DFT results

Calculations on PbSi4CGe4 (space group R3m) with GGA-PBEsol yield a mean atomic volume of 21.1 Å3/atom. Measurements on SiO2 (P41212) find a volume of 14.27 Å³/atom (296 K, diffraction). Calculations on α-cristobalite SiO2 with GGA-PBEsol (remark: doubtful) yield a mean atomic volume of 14.7 Å3/atom. With GGA-PBEsol, we obtain for SrMgSe2 (space group #166) (biaxial ε_∥ = -1.5%, (0001) plane) a mean atomic volume of 24.3 Å3/atom. Calculations on ordered Ba0.5Sr0.5HfO3 (space group #123) with DFT-LDA yield a mean atomic volume of 13.7 Å3/atom.